Simulation summary

compound  space group  expt.  functional  result
Rh₃Cu  P4/mmm, no. 123  -  GGA-PBEsol  elastic constant C13 199.8 GPa; elastic constant C33 322.0 GPa; elastic constant C44 166.4 GPa; Drude plasma energy (mean over directions) 6.528 eV; Drude plasma energy (in the basal plane) 6.917 eV; Drude plasma energy (along c) 5.670 eV
Cu2CaSiS4  I-42m  -  GGA-PBEsol  elastic constant C13 64.23 GPa; elastic constant C33 59.38 GPa; elastic constant C44 24.49 GPa; Poisson's ratio (Hill average) 0.393; longitudinal speed of sound in a polycrystal 5.043 km/s; transverse speed of sound in a polycrystal 2.117 km/s
MnSb₂  I4/mcm, no. 140  MnSb2 (Pnnm): ordered moment = 2.7 μB (for Mn, 4 K, powder neutron diffraction)  GGA-PBEsol  elastic constant C13 43.76 GPa; elastic constant C33 141.8 GPa; elastic constant C44 16.78 GPa; highest zone-centre vibration of the computed cell 199.4 cm⁻¹; largest spin moment on one atom 2.789 μB; Poisson's ratio (Hill average) 0.306
Cu2ZnCl4  I-42m  -  GGA-PBEsol  elastic constant C13 21.39 GPa; elastic constant C33 35.65 GPa; elastic constant C44 15.97 GPa; Poisson's ratio (Hill average) 0.312; longitudinal speed of sound in a polycrystal 3.185 km/s; transverse speed of sound in a polycrystal 1.666 km/s
SrHfP₂O₈  P3̄, no. 147  -  GGA-PBEsol  elastic constant C13 35.19 GPa; elastic constant C33 93.49 GPa; elastic constant C44 48.71 GPa; Poisson's ratio (Hill average) 0.215; longitudinal speed of sound in a polycrystal 4.942 km/s; transverse speed of sound in a polycrystal 2.979 km/s
KAuF₆  R3̄, no. 148  -  GGA-PBEsol  elastic constant C13 7.74 GPa; elastic constant C33 35.18 GPa; elastic constant C44 6.42 GPa; Poisson's ratio (Hill average) 0.284; longitudinal speed of sound in a polycrystal 2.230 km/s; transverse speed of sound in a polycrystal 1.224 km/s
Cs₂AuF  R3̄m, no. 166  -  HSE06 hybrid DFT  elastic constant C13 10.03 GPa; elastic constant C33 24.10 GPa; elastic constant C44 8.68 GPa; Poisson's ratio (Hill average) 0.320; longitudinal speed of sound in a polycrystal 1.938 km/s; transverse speed of sound in a polycrystal 0.996 km/s
MoPtCu  P6̄m2, no. 187  -  GGA-PBEsol  elastic constant C13 116.4 GPa; elastic constant C33 572.9 GPa; elastic constant C44 75.13 GPa; Drude plasma energy (mean over directions) 5.073 eV; Drude plasma energy (in the basal plane) 3.843 eV; Drude plasma energy (along c) 6.903 eV
Cu₂HgSiS₄  I4̄2m, no. 121  -  GGA-PBEsol  elastic constant C13 71.31 GPa; elastic constant C33 105.3 GPa; elastic constant C44 39.67 GPa; Poisson's ratio (Hill average) 0.340; longitudinal speed of sound in a polycrystal 4.843 km/s; transverse speed of sound in a polycrystal 2.383 km/s
PtPdAgAl  P4mm, no. 99  -  GGA-PBEsol  elastic constant C13 145.6 GPa; elastic constant C33 215.4 GPa; elastic constant C44 78.64 GPa; Drude plasma energy (mean over directions) 6.847 eV; Drude plasma energy (in the basal plane) 6.350 eV; Drude plasma energy (along c) 7.746 eV
Rb2Sn2PSb  P3m1  -  GGA-PBEsol  elastic constant C13 15.57 GPa; elastic constant C33 40.11 GPa; elastic constant C44 15.92 GPa; Poisson's ratio (Hill average) 0.254; longitudinal speed of sound in a polycrystal 3.196 km/s; transverse speed of sound in a polycrystal 1.835 km/s
TaIrCu₂  I4/mmm, no. 139  -  GGA-PBEsol  elastic constant C13 186.5 GPa; elastic constant C33 272.5 GPa; elastic constant C44 135.2 GPa; Drude plasma energy (mean over directions) 5.430 eV; Drude plasma energy (in the basal plane) 6.173 eV; Drude plasma energy (along c) 3.500 eV